DFT results

hcp Rh (P63/mmc), +1.6% uniaxial strain along [11-20] by GFN1-xTB (tight binding) → atomic volume 14.4 Å^3/atom [observed: unstrained Rh (Fm-3m): volume = 13.75 Å³/atom (diffraction)]
Ga6P2As3Sb (P3m1, no. 156) by PBEsol → atomic volume 18.7 Å^3/atom
PtSi3P2 (P1) by PBEsol → atomic volume 16.9 Å^3/atom
ScInO3 (R32), at 8 GPa by MACE-MPA-0 (machine-learned potential) → atomic volume 12.1 Å^3/atom
HfO2 (P3121) by MACE-MPA-0 (machine-learned potential) → atomic volume 25.3 Å^3/atom [observed: HfO2 (P21/c): volume = 11.53 Å³/atom (diffraction)]
MgPb4SSe4 (I4mm), +1.6% biaxial strain in the (110) plane by MACE-MPA-0 (machine-learned potential) → atomic volume 29.0 Å^3/atom
TaNbVC2 (R3m) by r²SCAN → atomic volume 12.0 Å^3/atom
YSc2InN4 (yttrium scandium indium nitride) (P2/m, no. 10), uniaxially strained by -0.5% along [001] by PBEsol → atomic volume 12.4 Å^3/atom
MnIn2TiO6 (P-6m2) by PET-OMat-S (machine-learned potential) → atomic volume 12.6 Å^3/atom
Sc3AlB2N6 (Cm) by r²SCAN → atomic volume 10.7 Å^3/atom
ZnAl2P2I2 (C2) by PBE → atomic volume 28.5 Å^3/atom
1T-LiTiS2 by PBEsol → atomic volume 15.3 Å^3/atom [observed: volume = 16.03 Å³/atom (diffraction)]
wurtzite LiF, biaxial ε∥ = +2%, (11-20) plane by WC → atomic volume 10.7 Å^3/atom [observed: unstrained LiF (Fm-3m): volume = 8.17 Å³/atom (diffraction)]
Mg2PbSnS4 (magnesium lead tin sulfide) (Cmmm, no. 65) by PET-OMAD-S (machine-learned potential) → atomic volume 21.5 Å^3/atom
21R-SiC, biaxial ε∥ = -2%, (0001) plane by PET-MAD-S 1.6 (machine-learned potential) → atomic volume 10.0 Å^3/atom [observed: unstrained SiC (P3m1): volume = 10.35 Å³/atom (diffraction)]
ordered Mg0.25Zn0.75O (P3m1, no. 156) by MACE-MPA-0+D3(BJ) (machine-learned potential) → atomic volume 12.1 Å^3/atom